Computed values

formula  space group  system  theory  remark  result  measured
Bi₂MgI₂  No. 166  -  HSE06  -  theoretical minimum direct band gap 0.95 eV  -
Nb₂Be₁₅Ga₂  No. 166  -  r2SCAN  -  mass density 4.17 g/cm^3; energy above the convex hull of competing phases 75 meV/atom; cohesive energy 4.10 eV/atom; DOS at the Fermi level 0.24 per eV per atom  -
TiCdB  P63/mmc  -  r2SCAN  -  shear modulus G 76 GPa; modulus of elasticity 190 GPa  -
KNdSiS₄  No. 4  -  r²SCAN+rVV10  4f moments left out  magnetization M 0.00 Bohr magnetons per atom  -
MnFe₂O₂F₄  No. 136  -  r²SCAN+U  -  E_form -2.35 eV/atom  -
Lu₃ScO₆  No. 146  -  r2SCAN  -  E_form -3.81 eV/atom  -
KEuGe₂O₆  No. 123  -  r2SCAN  the magnetic order is undecided  magnetization M 0.60 Bohr magnetons per atom  -
HgB₂S₄  No. 82  compare: mixture  RPBE against the same mixture  -  RPBE energy relative to the mixture of competing phases 172 meV/atom  -
GaAl₄As₅  No. 4  -  r²SCAN+rVV10  -  mass density 4.04 g/cm^3; energy above the convex hull of competing phases 10 meV/atom; cohesive energy 3.90 eV/atom  -
Fe3Co3Ga2  Im-3m  -  PBE  -  mass density 8.42 g/cm^3; energy above the convex hull of competing phases 114 meV/atom; cohesive energy 4.47 eV/atom; DOS at the Fermi level 0.94 per eV per atom  -
Cs₂LuAlO₄  No. 4  -  DD-r²SCANH with spin-orbit coupling  -  bandgap difference (lowest direct − fundamental, DD-r2SCANH) 0.00 eV  -
RbSc(SO₄)₂  No. 148  -  an optimally tuned hybrid (PBE-based, with a spin-orbit correction)  -  min. direct gap minus Eg (optimally tuned hybrid DFT) 0.10 eV  -
Li₅Pt₂H₁₂  No. 166  -  PBEsol  -  theoretical electronic band gap 0.00 eV  -
K₂WMoO₆  No. 12  -  r²SCAN+U  -  magnetization M 0.10 Bohr magnetons per atom  -
Rb₂Ac₂SeS₃  No. 6  -  r²SCAN+rVV10  -  magnetization M 0.00 Bohr magnetons per atom  -
LaTe₂  No. 129  -  PBE  -  mass density 6.76 g/cm^3; energy above the convex hull of competing phases -18 meV/atom; cohesive energy 4.42 eV/atom; DOS at the Fermi level 0.23 per eV per atom  density 6.82 g/cm³ (Fe2As structure)
LiFeO₂  No. 59  -  r²SCAN+U  -  mass density 4.35 g/cm^3; energy above the convex hull of competing phases 22 meV/atom  LiFeO2 (cubic, Fm-3m): density 4.368 g/cm³ (single crystal)
Cs₂Ag₂TiS₄  No. 132  -  PBE  -  volume per atom 28.9 Å³/atom  volume 27.35 Å³/atom (153 K, diffraction)
ScTiAl4  F-43m  -  r2SCAN  -  mass density 3.28 g/cm^3; energy above the convex hull of competing phases 52 meV/atom; cohesive energy 4.30 eV/atom; DOS at the Fermi level 0.42 per eV per atom  -
LiSbSiO4  P21  -  r²SCAN+U  -  E_form -2.35 eV/atom  -
CuCoGa₄S₈  No. 5  -  r2SCAN  -  E_form -0.69 eV/atom  -
LuO(OH)  No. 62  -  r2SCAN  -  mass density 9.31 g/cm^3; energy above the convex hull of competing phases 154 meV/atom; cohesive energy 5.77 eV/atom  -
TiV4PdSb2  P-4m2  -  r2SCAN  -  volume per atom 16.0 Å³/atom  -
Cs₃P₇  No. 161  -  r²SCAN+rVV10  -  volume per atom 34.4 Å³/atom  -
Ni₇O₈  No. 123  -  r²SCAN+U+rVV10  -  maximum magnetic moment on an individual atom 1.66 μ_B; saturation magnetic polarisation Js 0.00 T; magnitude of the spin polarization at the Fermi level 0.0 %; energetic preference for ferromagnetism over the lowest-lying alternative ordering -49 meV per magnetic atom  -
MnFeF₅  No. 20  -  r²SCAN+U  -  maximum magnetic moment on an individual atom 4.15 μ_B; saturation magnetic polarisation Js 0.00 T; energetic preference for ferromagnetism over the lowest-lying alternative ordering -86 meV per magnetic atom  -
Cs₃NiO₂(SeO₃)  No. 2  -  r²SCAN+U  -  maximum magnetic moment on an individual atom 0.78 μ_B; saturation magnetic polarisation Js 0.00 T; energetic preference for ferromagnetism over the lowest-lying alternative ordering -5 meV per magnetic atom  -
NbTeBr₃  No. 13  -  HSE06  -  theoretical minimum direct band gap 1.68 eV  -
TlH2SI  Pmma  -  r²SCAN+rVV10  -  mass density 4.24 g/cm^3; energy above the convex hull of competing phases 58 meV/atom; cohesive energy 2.65 eV/atom  -
Pa₈Ni₆Sn  No. 148  -  r2SCAN  -  bulk modulus B0 112 GPa  -
FeCo2As  Fm-3m  -  r2SCAN  -  mass density 8.60 g/cm^3; cohesive energy 4.28 eV/atom; DOS at the Fermi level 0.74 per eV per atom  -
LuRe₂  No. 227  -  r2SCAN  -  volume per atom 17.9 Å³/atom  -